Si2CGe in P3m1, (11-20) surface, 7.0 Å film
functional: DFT (LDA)
ionization energy: 4.58 eV

tiemannite (HgSe), (110) surface plane, 6.7 Å thick film
functional: DFT-PBE
ionization energy: 5.35 eV
experiment: HgSe (F-43m): ionisation energy = 5.8 eV (photoelectric threshold)

CuPt-ordered In₀.₅Ga₀.₅P, (112̄0) surface plane, 6.0 Å thick film
functional: DFT-PBEsol
ionization energy: 5.30 eV

bulk Janus 3R-MoSSe, ultrathin sheet, 2 ML
functional: PBE+D3(BJ)
remark: doubtful
ionization energy: 4.48 eV

wurtzite GaSb in P6₃mc, (101̄0) surface plane, 11.2 Å thick film
functional: DFT-PBEsol
ionization energy: 4.48 eV
experiment: GaSb (F-43m): ionisation energy = 4.91 eV

GeP in C2/m, sheet, 1 layer
functional: HSE06@PBE
ionization energy: 5.95 eV

cubic AlSb, (110) surface plane, 11.0 Å thick film
functional: HSE06@PBE
ionization energy: 5.14 eV
experiment: ionisation energy = 5.22 eV (single crystal, (110) face, 2e+17 carriers per cm³, 300 K, p-type, photoemission threshold)

MgHfN2 in I-42d, (110) surface, 3.4 Å film
functional: DFT-PBE
ionization energy: 3.93 eV

monoclinic SO₆I₂ in C2/c, ultrathin sheet, 1-layer
functional: PBE+D3(BJ)
ionization energy: 7.39 eV

SnS2 in Fd-3m, (001) surface, 7.8 Å film
functional: DFT-PBEsol
ionization energy: 5.99 eV
experiment: SnS2 (2H polytype, hexagonal layered, P-3m1): ionisation energy = 6.44 eV (single crystal, (001) face, 300 K, XPS valence band and secondary electron cut-off)

monoclinic Ga₂BaAs₂ in P2₁/c, (010) surface plane, 20.2 Å thick film
functional: PBE0@PBE
ionization energy: 4.85 eV

tetragonal SnSi₂Ge₃ in I4̄m2, (100) surface plane, 4.1 Å thick hydrogen-passivated film
functional: DFT (LDA)
ionization energy: 4.61 eV

CsCd4P3 in R-3m, (11-20) surface, 10.9 Å film
functional: PBE+D3(BJ)
ionization energy: 3.69 eV

monoclinic ordered GaTe₀.₅Se₀.₅ in Cm, ultrathin sheet, 1-layer
functional: PBE+D3(BJ)
remark: doubtful
ionization energy: 5.35 eV

AlBAsSb in R3m, (11-20) surface, 3.9 Å film
functional: revPBE
ionization energy: 5.20 eV

orthorhombic ordered Ge₀.₅Si₀.₅O₂ in Pmn2₁, (100) surface plane, 5.6 Å thick film
functional: DFT-PBEsol
ionization energy: 8.02 eV

rhombohedral SnMgSTe in R3m, (112̄0) surface plane, 14.2 Å thick film
functional: DFT (LDA)
ionization energy: 4.74 eV

ferroelectric orthorhombic ZrO₂, (100) surface plane, 8.0 Å thick film
functional: DFT-PBE
ionization energy: 7.13 eV

orthorhombic Zn₄MgSeTe₄ in Imm2, (100) surface plane, 4.4 Å thick film
functional: DFT-PBEsol
ionization energy: 5.49 eV

Ga₂O₃, (100) thin film, thickness ~12 Å, In replacing the outermost Ga atoms
functional: DFT-PBE
ionization energy: 6.77 eV

orthorhombic WHfO₄ in Pmn2₁, (100) surface plane, 4.5 Å thick film
functional: DFT-PBE
ionization energy: 2.74 eV

hexagonal ordered Mg₀.₅Zn₀.₅Se in P6₃mc, (101̄0) surface plane, 7.2 Å thick film
functional: PBE+D3(BJ)
ionization energy: 5.96 eV

cubic Cs₂GeCl₆ in Fm3̄m, (111) surface plane, 11.8 Å thick film
functional: PW91
ionization energy: 6.60 eV

rhombohedral In₂CTe in R3m, (112̄0) surface plane, 8.0 Å thick film
functional: DFT-PBE
ionization energy: 4.86 eV